r2SCAN run on CaYCo2Ge2 (C2/m) (remark: doubtful: it relaxed to a cell whose proportions differ from the given one's by over 8%) finished: calculated band gap = 0.0 eV
GW (G₀W₀@r2SCAN) run on In3GaP3As (Amm2), (001) in-plane biaxial strain of +3%, no out-of-plane cell relaxation finished: calculated band gap = 0.8 eV
HSE06 run on K2CaCl4 (C2/m), (010) in-plane biaxial strain of +2%, no out-of-plane cell relaxation finished: calculated band gap = 6.3 eV
HSE06 run on ZnAl2B6 (P6/mmm), on the lattice of MgAl2B6 finished: calculated band gap = 0.0 eV
r2SCAN run on 3R-gallium(II) selenide, under uniaxial strain of +0.8% in the [11-20] direction finished: calculated band gap = 1.4 eV; vs experiment: unstrained GaSe (R3m): band gap = 2.0 eV
HSE06 run on V3B4 (Immm) finished: calculated band gap = 0.0 eV
DSH run on KMgCuSe2 (P2/c) finished: calculated band gap = 4.2 eV
HSE06 run on Ca4Cu3AuGa2 (Cm), (001) in-plane biaxial strain of +1% finished: calculated band gap = 0.0 eV
r2SCAN run on ZrMo2SiC4 (P3m1) finished: calculated band gap = 0.0 eV
DD-RSH-CAM run on rock-salt calcia, under uniaxial strain of -3% in the [110] direction finished: calculated band gap = 6.9 eV; vs experiment: unstrained CaO (rocksalt, Fm-3m): band gap = 6.9 eV
PBEsol run on Pt4SiP (R-3m), on the lattice of Rh4SiP finished: calculated band gap = 0.0 eV
GW (G₀W₀@HSE06) run on Sn3SSe5 (R3) finished: calculated band gap = 1.7 eV; vs experiment: Sn3SSe5 (alloy, P-3m1): optical gap = 1.41 eV (300 K, piezoreflectance)
HSE06 run on Ba2LuPdO6 (Fm-3m) finished: calculated band gap = 0.0 eV
r2SCAN run on W5Mo3 (Im-3m) finished: calculated band gap = 0.0 eV
HSE06 run on BaSrPb4Te6 (C2/m), under uniaxial strain of -3.6% in the [010] direction, other dimensions fixed finished: calculated band gap = 1.7 eV
GLLB-SC run on ordered Mg0.5Cd0.5As2 (F222), (1,1) superlattice finished: calculated band gap = 1.7 eV
PBEsol run on wolframite-type ScNbO4 (P2/c) finished: calculated band gap = 3.5 eV; vs experiment: band gap = 4.8 eV (monoclinic wolframite-type, powder, UV-vis diffuse reflectance)
HSE06 run on W2RhCu (I4/mmm) finished: calculated band gap = 0.0 eV
HSE06 run on ordered Na2S0.5Se0.5 (R-3m) finished: calculated band gap = 3.1 eV
HSE06 run on zirconium monosulfide (Cmcm) finished: calculated band gap = 0.0 eV; vs experiment: ZrS (NaCl type, Fm-3m): band gap = 0 eV (a metal, no gap)
LDA run on K2CdSnS4 (I-4) finished: calculated band gap = 1.7 eV; vs experiment: K2CdSnS4 (monoclinic): band gap = 2.2 eV
evGW@r2SCAN run on Li2ZnGeSe4 (I-42m) finished: calculated band gap = 3.2 eV; vs experiment: Li2ZnGeSe4 (monoclinic, Pc): band gap = 2.5 eV (approximate value)
r2SCAN run on In3GaAl3Sb7 (R3m) finished: calculated band gap = 0.2 eV
HSE06 run on Ti2WZn (Fm-3m) finished: calculated band gap = 0.0 eV